Calculated properties

| Formula | Space group | System | Method | Remark | Result | expt. |
|---|---|---|---|---|---|---|
| tetragonal ordered AlP0.8As0.2 | I-4 | - | DFT-PBEsol | - | lowest optical phonon frequency at Γ (imaginary shown as negative) 134.1 cm-1; mean electronic dielectric constant ε∞ 8.540; long-wavelength index of refraction (isotropic average) 2.922 | - |
| orthorhombic HfSnO4 | Cmmm | (001) plane strained biaxially by -2.25% | DFT-PBEsol | - | lowest optical phonon frequency at Γ (imaginary shown as negative) 81.56 cm-1; mean electronic dielectric constant ε∞ 4.508 | - |
| defect chalcopyrite ZnGa2Te4 | - | - | DFT-PBEsol | - | lowest optical phonon frequency at Γ (imaginary shown as negative) 57.50 cm-1 | - |
| anatase TiO2 | I4_1/amd | (001) plane strained biaxially by +2.4% | DFT-PBE | - | lowest optical phonon frequency at Γ (imaginary shown as negative) 26.35 cm-1; mean electronic dielectric constant ε∞ 6.789; long-wavelength index of refraction (isotropic average) 2.606; Δn (ne − no) -0.075 | unstrained TiO2 (anatase, I41/amd): electronic permittivity 6.25 (at 600 nm), refractive index 2.49 (visible), size of the birefringence 0.07 (single crystal, at 589 nm) |
| AgLiTa2O6 | R3 | - | SevenNet-l3i5 (machine-learned potential) | - | lowest optical phonon frequency at Γ (imaginary shown as negative) 70.76 cm-1 | - |
| hexagonal ordered Si0.5Ge0.5 | P6_3/mmc | - | DFT (r2SCAN) | - | lowest optical phonon frequency at Γ (imaginary shown as negative) 100.5 cm-1 | - |
| hexagonal La2O2S | - | +6.75% [11-20]/[1-100] shear strain | DFT-PBE | - | lowest optical phonon frequency at Γ (imaginary shown as negative) 96.16 cm-1; mean electronic dielectric constant ε∞ 5.253; long-wavelength index of refraction (isotropic average) 2.292 | unstrained La2O2S (P-3m1): electronic permittivity 4.67, refractive index 2.21 |
| rhombohedral Li2Cr3NbO8 | R-3m | - | MACE-MPA-0 (machine-learned potential) | not the ground state | lowest optical phonon frequency at Γ (imaginary shown as negative) 91.14 cm-1 | - |